[r2SCAN] orthorhombic Mg5HgSTe5 in No. 25, using the Cd5HgSTe5 cell parameters: calculated minimum direct band gap = 1.617 eV
[HSE06] MgBe3Se4 in P-43m, -3% biaxial strain in the (001) plane: calculated minimum direct band gap = 3.371 eV, directionally averaged hole effective mass (harmonic mean) = 0.430 m₀, strain energy E_s = 13.08 meV per atom, avg. in-plane stress (+ = tension) = -3.703 GPa
[HSE06+D3(BJ)] monoclinic SbS2 in No. 12, +1.5% biaxial strain parallel to (001): calculated minimum direct band gap = 1.889 eV
[DD-PBE0] cubic cesium hexafluoroscandate in No. 225, using the Rb3ScF6 cell parameters: calculated minimum direct band gap = 11.18 eV, median optical transition energy E_med = 17.52 eV
[HSE06] hexagonal RbScTe2 in No. 194: calculated minimum direct band gap = 2.296 eV, directionally averaged hole effective mass (harmonic mean) = 0.354 m₀
[r2SCANh] monoclinic Ag3P11 in No. 8: calculated minimum direct band gap = 1.914 eV, median optical transition energy E_med = 4.822 eV
[HSE06] orthorhombic aluminum monoselenide in No. 58: calculated minimum direct band gap = 2.460 eV, median optical transition energy E_med = 5.662 eV
[evGW0@r2SCAN] triclinic C51H33Cl3O4S4 in No. 1: calculated minimum direct band gap = 5.105 eV
[HSE06] orthorhombic inverse perovskite Sr3SiO: calculated minimum direct band gap = 0.840 eV [observed: optical gap 0.84 eV (from a Tauc plot for a direct gap, at room temperature, by diffuse reflectance, on a pressed powder)]
[DSH] orthorhombic InAlBP3 in No. 44: calculated minimum direct band gap = 1.277 eV
[HSE06] epsilon-indium sulfide, uniaxial [11-20] strain of +1%, laterally clamped: calculated minimum direct band gap = 1.616 eV, strain energy E_s = 0.835 meV per atom, stress along the uniaxial loading direction (positive for tension) = 1.293 GPa [observed: unstrained In2S3 (β, tetragonal, spinel type, I41/amd): smallest direct gap 2.03 eV]
[vdW-DF3-opt2] trigonal Ge3SeTe2 in No. 156: calculated minimum direct band gap = 0.637 eV
[GW (G0W0@HSE06)] Li2MoO4 in Fd-3m: calculated minimum direct band gap = 6.823 eV
[DD-RSH-CAM] Y6WO12 in R-3, at 12 GPa: calculated minimum direct band gap = 5.457 eV, median optical transition energy E_med = 11.90 eV
[evGW0@r2SCAN] C14H12N2S4 in P-1, at 2 GPa: calculated minimum direct band gap = 2.496 eV
[optPBE-vdW] 6H-Ba3SrTa2O9, 3 GPa: calculated minimum direct band gap = 4.072 eV
[DD-RSH-CAM] monoclinic PbCd2SSe2 in No. 8, using the HgCd2SSe2 cell parameters: calculated minimum direct band gap = 2.540 eV
[r2SCAN+rVV10] trigonal FeC6Ge2N6 in No. 147, using the FeC6Sn2N6 cell parameters: calculated minimum direct band gap = 4.209 eV
[sX-LDA] cubic Ba2HgMoO6 in No. 225: calculated minimum direct band gap = 3.626 eV, median optical transition energy E_med = 7.702 eV
[LDA] O in C2/m, at 4.5 GPa: calculated minimum direct band gap = 0.958 eV
[HSE06] kyanite (Al2SiO5) in P-1, +3% uniaxial strain along [010]: calculated minimum direct band gap = 7.605 eV, strain energy E_s = 7.885 meV per atom, stress along the uniaxial loading direction (positive for tension) = 9.355 GPa [observed: unstrained Al2SiO5 (kyanite, P-1): band gap 9.4 eV (300 K, normal-incidence specular reflectance)]
[r2SCAN] monoclinic Ba3Sc2Bi4 in No. 12, +0.75% biaxial strain parallel to (100): calculated minimum direct band gap = 0.739 eV
[HSE06] monoclinic SnGeSeTe in No. 6, -1.5% biaxial strain parallel to (001): calculated minimum direct band gap = 1.001 eV
[r2SCAN0] monoclinic ScAl2BN4 in No. 10, using the GaAl2BN4 cell parameters: calculated minimum direct band gap = 4.077 eV
[SOGGA] orthorhombic cadmium zirconate in No. 62: calculated minimum direct band gap = 2.566 eV
[MGGAC] tetragonal Ag2MgSiTe4 in No. 82: calculated minimum direct band gap = 2.048 eV
[RS-DDH] monoclinic zirconium molybdate in No. 12: calculated minimum direct band gap = 4.970 eV
[r2SCAN] rhombohedral Sr2PtNiO6 in No. 148, under biaxial strain of -1.5% in the (11-20) plane, other dimensions fixed (remark: doubtful: the gap is so narrow that the bands may be crossed or inverted): calculated minimum direct band gap = 0.304 eV
[TPSSh] trigonal InGa5P2As4 in No. 156: calculated minimum direct band gap = 0.802 eV
[CAM-B3LYP] CsAs4N3O6 in P6/mmm, +5.4% shear strain between [1-100] and [11-20]: calculated minimum direct band gap = 7.463 eV
[WC] orthorhombic Si2CN4 in No. 41, -1.5% biaxial strain parallel to (010): calculated minimum direct band gap = 4.256 eV
[HLE17] trigonal Ge3Cl2Br4 in No. 164: calculated minimum direct band gap = 3.172 eV